Calculated properties

Crystal & Symmetry & Theory & Remark & Result & measured \\
\hline
Zr3Ti2Ir3N & #193 & a learned potential, which relaxed it where DFT didn't & - & volume V from ML-potential-only geometry optimization 15.70 Å^3/atom; formation energy (MLIP relaxation, no DFT) -1.088 eV per atom; E_hull (ML potential only, no DFT relaxation) 5 meV atom⁻¹ & - \\
cesium hexafluoroniobate & #148 & r²SCAN & - & D_calc 3.90 g/cm^3; formation energy with respect to competing phases -39 meV atom⁻¹; atomization energy per atom 4.98 eV per atom & - \\
Ba3SrSn3Si & #12 & r²SCAN & - & mean atomic volume 36.6 Å^3/atom & - \\
LaMgNi3Cu & R3m & r²SCAN & - & mean atomic volume 15.1 Å^3/atom & - \\
Cs2PtF6 & P-3m1 & HSE & - & calculated smallest direct band-gap energy Eg,dir 4.98 eV & - \\
magnesium chlorite & #2 & r2SCAN+rVV10 & - & wavenumber of the lowest optical phonon at the Γ point 91 cm-1; max. Gamma-point phonon frequency (incl. LO/TO splitting) 947 cm-1 & - \\
CaGa2As2 & #166 & G₀W₀@r2SCAN & - & min. Eg^dir (G0W0, r2SCAN start) 0.65 eV; Eg,dir − Eg (G0W0 on r2SCAN) 0.06 eV & - \\
NaAg2 & Fd-3m & GGA-PBEsol & - & ωln 9.9 meV; electron–phonon coupling constant times mean square phonon energy 28 meV² & - \\
TlCa2Nb3O10 & P21/c & r²SCAN & - & ΔHf -2.92 eV per atom & - \\
Ca2BN2(N3) & #12 & HSE & without LO-TO splitting & highest optical phonon frequency at Γ 2188 cm-1 & - \\
CsAlBr4 & Pnma & HSE & - & calculated smallest direct band-gap energy Eg,dir 5.63 eV & - \\
Sr2LuSbO6 & #148 & r²SCAN & - & D_calc 6.86 g/cm^3; formation energy with respect to competing phases -78 meV atom⁻¹; atomization energy per atom 5.70 eV per atom & Sr2LuSbO6 (cubic, Fm-3m): density 6.9 g/cm³ \\
Mg9Se8I2 & #166 & DD-RSH-CAM with spin-orbit coupling & - & calculated Eg 2.70 eV & - \\
BaYCuSe3 & Cmcm & r2SCAN+rVV10 & - & D_calc 5.73 g/cm^3; formation energy with respect to competing phases -60 meV atom⁻¹; atomization energy per atom 4.99 eV per atom & - \\
KCu4P2 & R-3m & GGA-PBE & - & mean atomic volume 17.0 Å^3/atom & - \\
Na3PO3Se & #161 & HSE & - & calculated smallest direct band-gap energy Eg,dir 5.09 eV & - \\
boron oxide & #43 & G0W0 with spin-orbit coupling & - & calculated Eg 9.57 eV & B2O3 (α, hexagonal, P3121): band gap 9.0 eV \\
Na2ZnBr4 & #121 & r2SCAN+rVV10 & - & mean atomic volume 33.3 Å^3/atom & Na2ZnBr4 (Pnma): volume 29.81 Å³/atom (diffraction) \\
YInS2 & #166 & r2SCAN+rVV10 & - & magnetic moment 0.00 Bohr magnetons per atom & - \\
BaZn2P2 & I4/mmm & HSE & - & calculated smallest direct band-gap energy Eg,dir 0.93 eV & - \\
K2VOF5 & I4mm & r²SCAN & - & magnetic moment 0.00 Bohr magnetons per atom & - \\
Y2RuIn & #123 & GGA-PBE & - & D_calc 6.96 g/cm^3; formation energy with respect to competing phases -47 meV atom⁻¹; atomization energy per atom 4.82 eV per atom; electronic DOS g(EF) 0.45 per eV per atom & - \\
NaBaNiGe & #63 & r²SCAN & - & D_calc 3.78 g/cm^3; formation energy with respect to competing phases 42 meV atom⁻¹; atomization energy per atom 3.28 eV per atom; electronic DOS g(EF) 0.48 per eV per atom & - \\
Rb2UTiO6 & P4mm & r²SCAN & - & formation energy with respect to competing phases 62 meV atom⁻¹ & - \\